Simulation summary

DFT-r2SCAN predicts that CuGaSi₂N₄ (space group I4̄) has a magnetic moment of 0.00 μ_B/atom.
r2SCAN+U+rVV10 predicts that Cr₃SbO₆ (space group R3̄) has a magnetic moment of 0.00 μ_B/atom.
DFT-r2SCAN gives SrAu₅Al₂As (strontium gold aluminum arsenide) (space group Pmm2) a magnetic moment of 0.00 μ_B/atom.
DFT-r2SCAN gives SrInAlO₄ (strontium indium aluminum oxide) (space group C2/c) a magnetic moment of 0.00 μ_B/atom.
DFT-r2SCAN gives Zr₂NbMoN₄ (zirconium niobium molybdenum nitride) (space group Pmn2₁) a magnetic moment of 0.00 μ_B/atom.
r2SCAN+rVV10 gives NiFeAl2S5 (space group Pnma) a magnetic moment of 0.00 μ_B/atom.
r2SCAN+rVV10 predicts that FeScSe₃ (iron scandium selenide) (space group P2₁/m) has a magnetic moment of 0.00 μ_B/atom.
DFT-r2SCAN gives Zn3Ni2Al3S8 (space group P-4) (remark: the magnetic order is undecided) a magnetic moment of 0.06 μ_B/atom.
r2SCAN+rVV10 gives Mg3Si2S6 (space group P-31c) a magnetic moment of 0.00 μ_B/atom.
r2SCAN+rVV10 gives WSe5 (space group R3m) a magnetic moment of 0.00 μ_B/atom.
r2SCAN+rVV10 predicts that Zr₂P₄O₁₁F₆ (space group P2₁/m) has a magnetic moment of 0.00 μ_B/atom.
r2SCAN+rVV10 gives Bi₄TeS₅ (space group R3m) a magnetic moment of 0.00 μ_B/atom.
r2SCAN+rVV10 predicts that Sc2WTe5 (space group P1) has a magnetic moment of 0.00 μ_B/atom.
DFT-r2SCAN gives ScMo₃Mn₈Al₆C₆ (space group Cm) (remark: the magnetic order is undecided) a magnetic moment of 0.00 μ_B/atom.
revTPSS gives pyrite-type cobalt diselenide a magnetic moment of 0.31 μ_B/atom.
r2SCAN+rVV10 predicts that Cd₂TeS (space group I4̄2d) has a magnetic moment of 0.00 μ_B/atom.
DFT-r2SCAN gives AlTiTaN₄ (aluminum titanium tantalum nitride) (space group I4̄m2) a magnetic moment of 0.00 μ_B/atom.
DFT-r2SCAN gives Pd₃C₂ (palladium carbide) (space group P3̄1m) (remark: the magnetic order is undecided) a magnetic moment of 0.26 μ_B/atom.
r2SCAN+U predicts that PrEuTiO₄ (praseodymium europium titanium oxide) (space group P1̄) (remark: 4f moments left out) has a magnetic moment of 0.00 μ_B/atom.
DFT-r2SCAN predicts that LaGa₃O₃ (lanthanum gallium oxide) (space group Pmma) has a magnetic moment of 0.00 μ_B/atom.
DFT-HSE06 gives CuMg₂NiO₄ (copper magnesium nickel oxide) (space group Imma) a magnetic moment of 0.38 μ_B/atom.
DFT-r2SCAN predicts that BaCo₂NbN₃ (barium cobalt niobium nitride) (space group Pm) has a magnetic moment of 0.00 μ_B/atom.
DFT-r2SCAN predicts that NdYSc₂O₆ (neodymium yttrium scandium oxide) (space group Pmc2₁) (remark: 4f moments left out) has a magnetic moment of 0.00 μ_B/atom.
DFT-r2SCAN gives Mo2CoNiPt3 (space group P21/m) (remark: the magnetic order is undecided) a magnetic moment of 0.17 μ_B/atom.
DFT-r2SCAN gives ScAl₃N₄ (scandium aluminum nitride) (space group Cm) a magnetic moment of 0.00 μ_B/atom.
DFT-r2SCAN gives Nb2Fe (space group Imma) a magnetic moment of 0.39 μ_B/atom.
DFT-r2SCAN gives AgNiF₄ (silver nickel fluoride) (space group I4₁md) a magnetic moment of 0.00 μ_B/atom.
DFT-r2SCAN gives NdTi₅Sb (neodymium titanium antimonide) (space group P2₁/m) (remark: 4f moments left out) a magnetic moment of 0.05 μ_B/atom.
r2SCAN+U predicts that Ho2CrO5 (space group Pnma) (remark: 4f moments left out) has a magnetic moment of 0.00 μ_B/atom.
DFT-r2SCAN gives V2MnH6 (space group I4/mmm) a magnetic moment of 0.00 μ_B/atom.
Experiment gives Ni0.5Pt0.5 (alloy, Fm-3m) a saturation moment per atom of 0.22 μB (average moment per atom). DFT-r2SCAN gives intermetallic NiPt (space group Pmma) a magnetic moment of 0.64 μ_B/atom.
DFT-HSE06 gives SrBiRuO6 (space group P312) a magnetic moment of 0.00 μ_B/atom.